GGA-PBEsol gives Au₄LaPb₃ (P4/mmm) (remark: doubtful) a D(E) averaged from about 0.2 eV below to about 0.2 eV above E_F of 0.352 states/eV per atom.

HSE predicts that gallium vanadate (Cmcm) (at the lattice parameters of AlVO₄) has a computed bandgap energy of 4.98 eV.

LDA predicts that AlAsCsH (P3m1) (under biaxial strain of +1.6% in the (0001) plane) has a computed bandgap energy of 1.61 eV.

HSE predicts that CoCuIn (I4mm) has a θ_D^el of 318.5 K.

PET-OMat-S (machine-learned potential) gives BiGeK (P6₃mc) a C44 of 7.78 GPa, a Poisson's ratio ν_H in the Hill approximation of 0.295, a polycrystalline longitudinal elastic wave velocity v_l of 2.614 km/s, a polycrystalline shear wave velocity of 1.409 km/s and a θ_D^el of 142.2 K.

r²SCAN gives Li2AlGaTe4 (Pc) a computed bandgap energy of 2.15 eV.

G0W0+BSE gives Ga₅H₉ (I4mm) a 50th-percentile optical transition energy of 6.572 eV.

GGA-PBEsol gives α-cristobalite germanium dioxide (remark: doubtful) a volume of 14.9 Å³/atom. As measured, GeO2 (P42/mnm) has a volume of 9.22 Å³/atom (diffraction).